Computed values

When Ti6Ir7Al16 (No. 225) is calculated with LDA (remark: doubtful: it includes the strain energy of another functional's geometry), the formation energy is -0.74 eV/atom.
When PtAu (No. 166) is calculated with SevenNet-0 (machine-learned potential), the formation energy is 0.05 eV/atom.
When Cd3Pr (No. 225) is calculated with GGA-PBE (remark: not the ground state), the formation energy is -0.31 eV/atom. As measured, it has a formation enthalpy of -155.2 kJ/mol (298 K, solution calorimetry in liquid Sn).
We ran rVV10 on ordered In1.5Ga0.5Se3 (No. 146) (remark: doubtful: it includes the strain energy of another functional's geometry) and found that its formation energy is -0.42 eV/atom.
We ran GGA-PBEsol on Hf2CN (R-3m) (remark: doubtful: it includes the strain energy of another functional's geometry) and found that its formation energy is -1.66 eV/atom.
We ran GGA-PBEsol on LiAgF2 (No. 194) and found that its formation energy is -1.93 eV/atom.
When TiW3Al2C2 (P3m1) is calculated with r²SCAN, the formation energy is -0.27 eV/atom.
When In3GaAs2Sb2 (Cm) is calculated with r²SCAN, the formation energy is -0.30 eV/atom.
We ran rVV10 on TiPBr (P3m1) and found that its formation energy is -0.94 eV/atom.
When Ba2TiSnO6 (No. 99) is calculated with r²SCAN (remark: doubtful: it includes the strain energy of another functional's geometry), the formation energy is -2.94 eV/atom.
When Al4PSb3 (I-42m) is calculated with GGA-PBEsol, the formation energy is -0.20 eV/atom.
When In7As2Sb5 (No. 160) is calculated with GGA-PBE, the formation energy is -0.14 eV/atom.